Calculated properties

Task: estimate the r2SCAN result for Ti4CdSiC2 (No. 187).
Answer: cell volume per atom 13.9 Å3/atom

Task: estimate the r2SCAN result for Mg4RhPd2Ag (No. 166) (+1% isotropic strain within the (0001) plane).
Answer: lattice strain Δd/d_0 of the (0001) planes -0.581 %

Task: estimate the PET-OMat-S (machine-learned potential) result for Rh5Ni2 (No. 139).
Answer: Voigt–Reuss–Hill shear modulus 120.9 GPa, Young's modulus (Voigt–Reuss–Hill average) 307.3 GPa, elastic modulus C11 401.0 GPa, elastic modulus C12 122.7 GPa, elastic modulus C13 171.4 GPa and elastic modulus C33 289.7 GPa

Q: What does SevenNet-0 (machine-learned potential) give for GdSH (No. 129) (at 6 GPa) (remark: doubtful: it relaxed to a cell whose proportions differ from the given one's by over 8%)?
A: The cell volume per atom is 14.6 Å3/atom.

Task: estimate the LC-ωPBE result for K4LiCuAsP (No. 8).
Answer: calculated band gap 5.98 eV

Q: What does vdW-DF-cx give for CuCa2GaTe4 (No. 121)?
A: The E_f is -0.67 eV atom⁻¹.

Q: What does r2SCAN give for MnFe4Al3 (No. 123) (remark: doubtful: it relaxed to a cell whose proportions differ from the given one's by over 8%)?
A: The elastic modulus C44 is 51.40 GPa, the highest spin magnetic moment among all atomic sites is 3.121 Bohr magnetons and the orbital moment of the most magnetic element is 0.012 Bohr magnetons.

Q: What does PET-MAD-S 1.6+D3(BJ) (machine-learned potential) give for monoclinic ZnWO4 (-2% isotropic strain within the (010) plane)?
A: The cell volume per atom is 10.6 Å3/atom.
Experimentally, unstrained ZnWO4 (P2/c) has a volume of 11.07 Å³/atom (293 K, diffraction).

Q: What does PBEsol give for Pb2Cd4Se3Te3 (No. 8) (at 3 GPa)?
A: The electron band mass is 0.45 m0.

Q: What does HSE06 give for La3Mg4Y (No. 123)?
A: The density of states N(E) averaged over approximately E_F ± 0.2 eV is 0.921 states/eV per atom.

Q: What does GFN1-xTB (tight binding) give for Ge (No. 96) (-0.5% isotropic strain within the (001) plane)?
A: The electron band mass is 0.10 m0.
As measured, unstrained Ge (Fd-3m) has an electron mass of 1.64 m_e (heavy electrons (larger of two masses)).

Task: estimate the rMS-RPBEl result for Ta3TiMn8In4 (Pm-3m) (remark: doubtful).
Answer: net spin moment 1.13 Bohr magnetons per atom

Task: estimate the r2SCAN result for ScTaO4 (P21).
Answer: calculated E_g (direct) 3.664 eV

Task: estimate the r2SCAN+D3(BJ) result for C6H14O5 (No. 5) (at 3 GPa).
Answer: cell volume per atom 6.7 Å3/atom

Q: What does MACE-MPA-0 (machine-learned potential) give for Pr2O3 (No. 164) (-2.4% isotropic strain within the (11-20) plane)?
A: The cell volume per atom is 15.7 Å3/atom.
Experimentally, unstrained Pr2O3 (P321) has a volume of 15.40 Å³/atom (diffraction).

Task: estimate the PBEsol result for CsMnBr3 (P63/mmc) (-1% biaxial strain in the (0001) plane) (remark: not the ground state).
Answer: cell volume per atom 31.0 Å3/atom
In experiments on unstrained CsMnBr3 (P63/mmc), the volume is 32.76 Å³/atom (diffraction).